Calculated properties

| compound | space group | case | expt. | theory | remark | result |
|---|---|---|---|---|---|---|
| Hg1 I4 Mg2 | R-3m, #166 | - | - | vdW-DF2 | - | incompressibility 13 GPa |
| Ge1 Mo1 Si1 | P3212, #153 | - | - | EV93 | doubtful: the gap is so narrow that the bands may be crossed or inverted | calculated band gap 0.08 eV |
| Ca1 Cu1 O2 | P4/mmm, #123 | - | - | GGA-PBEsol | - | volume per atom 11.5 Å^3/atom |
| SnSSe | I212121 | on the lattice of GeSSe | SnSSe (alloy, P-3m1): band gap 1.59 eV (nanostructure, diffuse reflectance) | rSCAN | - | calculated band gap 1.82 eV |
| yttrium monosilicide | Cmcm, #63 | same cell size and shape as LuSi | - | LAK | - | average DOS within approximately ±0.2 eV of the Fermi level 0.444 states/eV per atom; average Fermi velocity 4.844 10⁵ m/s |
| Ag1 La2 Sc1 | P4mm, #99 | - | - | HSE | - | volume per atom 29.4 Å^3/atom |
| 1T-hafnium disulfide | - | - | a = 3.64 Å (hexagonal), density 6.03 g/cm³ | r2SCAN+D3(BJ) | - | unit-cell parameter a 3.620 Å; c 5.864 Å; volumetric mass density 6.054 g/cm^3; average nearest-neighbor distance 2.534 Å; mean interatomic distance between hafnium and its 6 nearest neighbouring atoms 2.534 Å |
| Au1 Ca2 P1 | Fm-3m, #225 | - | - | DFT-LDA | - | calculated direct band gap 0.401 eV |
| ordered SnS0.2Se0.4Te0.4 | I4mm, #107 | - | - | rev-vdW-DF2 | - | formation energy from the elements -0.40 eV per atom |
| Al2 In1 | R-3m, #166 | - | - | HSE12s | - | elastic tensor component C33 68.39 GPa; elastic tensor component C44 6.89 GPa; νH 0.391; longitudinal sound velocity vl (polycrystalline) 3.881 km s⁻¹; vt (polycrystal) 1.642 km s⁻¹; Debye temperature from elastic constants 193.4 K |
| Hf3 Mg3 Ni1 Pd5 | Cmm2, #35 | at 4 GPa | - | HSE | - | average DOS within approximately ±0.4 eV of the Fermi level 0.434 states/eV per atom |
| Cr3 N4 Ti1 | Pm-3m, #221 | - | - | MACE-MPA-0 (machine-learned potential) | not the ground state | volume per atom 8.5 Å^3/atom |